Q: What does DFT (PBE) give for ordered Cd0.2Zn0.8S [P3m1, no. 156] (ε_biax = -2% in the (0001) plane)?
A: The electron effective mass m* is 0.22 m_e.

Q: What does DFT (LDA) give for TiMoCN [R3m, no. 160]?
A: The density of states N(E) averaged over approximately E_F ± 0.2 eV is 0.381 states/eV per atom and the average band velocity magnitude at E_F is 5.368 10⁵ m/s.

Q: What does SevenNet-l3i5 (machine-learned potential) give for IrCoSi4 [R-3m]?
A: The heat of formation is -0.50 eV/atom.

Task: estimate the DFT (PBEsol) result for SnPbSeTe [P21/m, no. 11] (ε_biax = +2.4% in the (100) plane).
Answer: a-axis length 8.609 angstrom, b-axis length 4.478 angstrom, c 12.72 angstrom, calculated density 7.214 g/cm³, average nearest-neighbor distance 3.031 angstrom and minimum first-shell coordination distance d_min of Te 3.097 angstrom

Task: estimate the DFT (PBE) result for monoclinic AlNbO4 (ε_[100] = -0.5%, uniaxial).
Answer: a-axis length 12.18 angstrom, b-axis length 3.795 angstrom, c 6.541 angstrom, calculated density 4.239 g/cm³, average nearest-neighbor distance 1.870 angstrom and minimum first-shell coordination distance d_min of Al 1.870 angstrom
Experimentally, AlNbO4 (C2/m) has a = 12.156, b = 3.735, c = 6.489 Å (X-ray powder diffraction, on the paper's own axes).

Task: estimate the PBE+U result for BiMn2SbO6 [R3, no. 146] (ε_biax = +2.25% in the (0001) plane).
Answer: net spin moment 0.80 μB per atom

Task: estimate the PBE+D3(BJ) result for tetradymite-type Sb2SeTe2 (ε_[11-20] = +3%, uniaxial).
Answer: strain energy per atom 4.649 meV per atom and uniaxial stress (+ tensile, − compressive) 1.660 GPa

Task: estimate the DFT (PBEsol) result for Co3Ni3Cd2N2 [Pmmm] (+4.5% uniaxial strain along [100], other dimensions held).
Answer: average nearest-neighbor distance 2.072 angstrom, minimum first-shell coordination distance d_min of N 1.895 angstrom and maximum first-shell bond length around nitrogen 1.949 angstrom

Q: What does MACE-MPA-0 (machine-learned potential) give for the iridium platinum oxide IrPtO4 [Pmmm, no. 47] (ε_biax = -1% in the (001) plane)?
A: The strain energy per atom is 3.665 meV per atom and the half-trace of the in-plane stress tensor (compression negative) is -5.370 GPa.

Task: estimate the PET-OMAD-S (machine-learned potential) result for cubic Cs3Sb [Fm-3m, no. 225] (ε_biax = +1.6% in the (110) plane) (remark: without LO-TO splitting).
Answer: highest optical phonon frequency at Γ 73 cm⁻¹

Q: What does DFT (r2SCAN) give for beta-Li2SO4 [P21/c] (-1.5% uniaxial strain along [010])?
A: The a-axis length is 8.491 angstrom, the b-axis length is 4.871 angstrom, the c is 8.258 angstrom, the calculated density is 2.246 g/cm³, the average nearest-neighbor distance is 1.604 angstrom and the minimum first-shell coordination distance d_min of S is 1.478 angstrom.
Measurements on Li2SO4 (P21/c) find a = 8.474 Å (diffraction, on the paper's own axes). Measurements on unstrained Li2SO4 (P21/c) find a density of 2221 kg/m³.

Q: What does DFT (LDA) give for HfTi2SiO8 [Pm, no. 6] (ε_[010] = -1.5%, uniaxial) (remark: doubtful: the differences between the cells may be largely numerical noise or rounding)?
A: The electron effective mass m* is 0.99 m_e.

Task: estimate the DFT (r2SCAN) result for Tl4TiCrO6 [C2/c].
Answer: largest local spin magnetic moment μ_spin 2.900 μB

Q: What does rev-vdW-DF2 give for the tungsten sulfide WS2 [Pa-3, no. 205] (at 1 GPa)?
A: The volume is 17.0 A^3/atom.
Experimentally, WS2 (R3m) at ambient pressure has a volume of 17.74 Å³/atom (diffraction).

Task: estimate the PET-OMat-S (machine-learned potential) result for GaAlP2 [R3m] (at 1.5 GPa).
Answer: volume 20.5 A^3/atom

Task: estimate the DFT (PBEsol) result for Al4PSb2As [Pmm2, no. 25] (at 8 GPa) (remark: without LO-TO splitting).
Answer: highest optical phonon frequency at Γ 446 cm⁻¹

Q: What does GLLB-SC give for Ga3PAs2 [P3m1, no. 156] (at 4 GPa)?
A: The electron effective mass m* is 0.18 m_e.

Q: What does DFT (r2SCAN) give for the lead vanadium oxide PbVO3 [P4mm, no. 99] (ε_biax = +1.6% in the (110) plane)?
A: The net spin moment is 0.20 μB per atom.

Task: estimate the DFT (PBEsol) result for Mn2PtPd5 intermetallic [P4/mmm, no. 123].
Answer: volume 14.3 A^3/atom

Q: What does DFT (PBE) give for GaAl2P3 [Cc] (+1.2% biaxial strain in the (010) plane)?
A: The maximum first-shell bond length around gallium is 2.411 angstrom and the ε_⊥ (normal to the (010) plane) is -0.652 %.

Q: What does SevenNet-l3i5 (machine-learned potential) give for NiGa2S2Se2 [C2]?
A: The lowest optical phonon frequency at Γ (imaginary shown as negative) is 65.81 cm⁻¹.

Task: estimate the PBE+D3(BJ) result for CuCl2 [P4/mmm].
Answer: heat of formation -0.32 eV/atom
In experiments on CuCl2 (C2/m), the formation enthalpy is -218 kJ/mol (298 K).

Task: estimate the DFT (PBEsol) result for the strontium hafnium titanium oxide Sr2HfTiO6 [P4/mmm, no. 123] (ε_biax = -1% in the (001) plane).
Answer: volume 12.6 A^3/atom

Task: estimate the DFT (LDA) result for the lead bismuth tantalum oxide Pb2BiTaO6 [Pmm2, no. 25].
Answer: electron effective mass m* 0.51 m_e

Task: estimate the DFT (PBE) result for InGa3As2Sb2 [Pm, no. 6] (shear strain of +3.38% between the [001] and [010] directions).
Answer: average nearest-neighbor distance 2.586 angstrom, minimum first-shell coordination distance d_min of Ga 2.531 angstrom and maximum first-shell bond length around gallium 2.714 angstrom

Q: What does SevenNet-l3i5 (machine-learned potential) give for the barium bismuth niobium oxide Ba2BiNbO6 [P4/mmm, no. 123]?
A: The bulk modulus B is 106 GPa.

Task: estimate the DFT (PBEsol) result for the sodium gold telluride NaAuTe [Cmcm, no. 63] (in the unit cell of AgAuTe) (remark: without LO-TO splitting).
Answer: highest optical phonon frequency at Γ 189 cm⁻¹

Q: What does DFT (PBEsol) give for hcp Ni [P63/mmc, no. 194] (remark: doubtful)?
A: The average band velocity magnitude at E_F is 1.974 10⁵ m/s.

Q: What does SevenNet-l3i5 (machine-learned potential) give for the barium titanium tin oxide Ba3Ti2SnO9 [Cmm2, no. 35]?
A: The lowest optical phonon frequency at Γ (imaginary shown as negative) is 76.12 cm⁻¹.

Task: estimate the RPBE+U result for rutile SnO2 [P42/mnm, no. 136] (at 4.5 GPa).
Answer: electron effective mass m* 0.17 m_e
As measured, SnO2 (P42/mnm) at ambient pressure has an electron mass of 0.3 m_e (density-of-states).

Q: What does DFT (PBE) give for the chromium cobalt oxide CrCoO3 [R3c, no. 161] (remark: not the ground state)?
A: The direction-averaged hole mass m_h (harmonic mean) is 3.511 m_e and the largest local spin magnetic moment μ_spin is 2.547 μB.

Task: estimate the SevenNet-l3i5 (machine-learned potential) result for the zirconium molybdenum nitride Zr2MoN3 [Immm, no. 71].
Answer: volume 11.8 A^3/atom